Within r²SCAN+U, spinel Co2ZnO4 is found to have a highest lattice vibrational frequency of 736 cm^-1, a DOS-weighted average phonon frequency ωav of 444 cm^-1, a Debye temperature from the mean phonon frequency of 852 K, a widest gap in the phonon density of states of 0 cm^-1, a ZPE of 82.6 meV per atom and a specific heat at constant volume at 298 K of 0.480 J/g·K.
orthorhombic CuGeO3 was studied in r²SCAN+rVV10, where its highest lattice vibrational frequency equals 868 cm^-1, its DOS-weighted average phonon frequency ωav equals 391 cm^-1, its Debye temperature from the mean phonon frequency equals 750 K, its widest gap in the phonon density of states equals 83 cm^-1, its ZPE equals 72.7 meV per atom and its specific heat at constant volume at 298 K equals 0.494 J/g·K.
Within r²SCAN+U, Ca2NiWO6 (P21/c) is found to have a highest lattice vibrational frequency of 829 cm^-1, a DOS-weighted average phonon frequency ωav of 348 cm^-1, a Debye temperature from the mean phonon frequency of 667 K, a widest gap in the phonon density of states of 90 cm^-1, a ZPE of 64.7 meV per atom and a specific heat at constant volume at 298 K of 0.463 J/g·K.
Within r²SCAN, IrMgO4 (Pnc2, no. 30) (remark: may be too low, without LO-TO splitting) is found to have a highest lattice vibrational frequency of 754 cm^-1.
Al4SrSb2O12 (I4/m, no. 87) was studied in r²SCAN, where its highest lattice vibrational frequency equals 866 cm^-1, its highest zone-center longitudinal optical phonon frequency equals 860 cm^-1, its DOS-weighted average phonon frequency ωav equals 443 cm^-1, its Debye temperature from the mean phonon frequency equals 850 K, its widest gap in the phonon density of states equals 0 cm^-1 and its ZPE equals 82.4 meV per atom.
Ga2Te2Se (Cc, no. 9) was studied in r²SCAN+rVV10, where its highest lattice vibrational frequency equals 259 cm^-1, its highest zone-center longitudinal optical phonon frequency equals 258 cm^-1, its DOS-weighted average phonon frequency ωav equals 136 cm^-1, its Debye temperature from the mean phonon frequency equals 261 K, its widest gap in the phonon density of states equals 10 cm^-1 and its ZPE equals 25.3 meV per atom.
Within r²SCAN+U, inverse spinel Mn2NiO4 (Imma, no. 74) is found to have a highest lattice vibrational frequency of 654 cm^-1, a highest zone-center longitudinal optical phonon frequency of 654 cm^-1, a DOS-weighted average phonon frequency ωav of 366 cm^-1, a Debye temperature from the mean phonon frequency of 702 K, a widest gap in the phonon density of states of 0 cm^-1 and a ZPE of 68.1 meV per atom.
Within r²SCAN, V2Sr2O7 (P-1, no. 2) is found to have a highest lattice vibrational frequency of 987 cm^-1, a highest zone-center longitudinal optical phonon frequency of 987 cm^-1, a DOS-weighted average phonon frequency ωav of 368 cm^-1, a Debye temperature from the mean phonon frequency of 705 K, a widest gap in the phonon density of states of 57 cm^-1 and a ZPE of 68.4 meV per atom.
In the lab, FeCl3 (R-3) shows a Debye temperature of 225 K (effective value, from Fe-57 recoil-free fraction, Mössbauer Debye-Waller factor). BiI3-type FeCl3 was studied in r²SCAN+U+rVV10, where its highest lattice vibrational frequency equals 346 cm^-1, its highest zone-center longitudinal optical phonon frequency equals 339 cm^-1, its DOS-weighted average phonon frequency ωav equals 187 cm^-1, its Debye temperature from the mean phonon frequency equals 359 K, its widest gap in the phonon density of states equals 0 cm^-1 and its ZPE equals 34.8 meV per atom.
SmCsS2 (R-3m, no. 166) was studied in r²SCAN+rVV10, where its highest lattice vibrational frequency equals 287 cm^-1, its highest zone-center longitudinal optical phonon frequency equals 287 cm^-1, its DOS-weighted average phonon frequency ωav equals 149 cm^-1, its Debye temperature from the mean phonon frequency equals 285 K, its widest gap in the phonon density of states equals 25 cm^-1 and its ZPE equals 27.7 meV per atom.
In the lab, TiCoSb (F-43m) shows a Debye temperature of 417 K (half-Heusler, from elastic constants, sound velocity measurement). Within r²SCAN, half-Heusler TiCoSb (F-43m) is found to have a highest lattice vibrational frequency of 329 cm^-1, a highest zone-center longitudinal optical phonon frequency of 329 cm^-1, a DOS-weighted average phonon frequency ωav of 211 cm^-1, a Debye temperature from the mean phonon frequency of 404 K, a widest gap in the phonon density of states of 22 cm^-1 and a ZPE of 39.2 meV per atom.
Within r²SCAN, Sr2AgF8 (Immm) is found to have a highest lattice vibrational frequency of 609 cm^-1, a highest zone-center longitudinal optical phonon frequency of 601 cm^-1, a DOS-weighted average phonon frequency ωav of 234 cm^-1, a Debye temperature from the mean phonon frequency of 450 K, a widest gap in the phonon density of states of 75 cm^-1 and a ZPE of 43.6 meV per atom.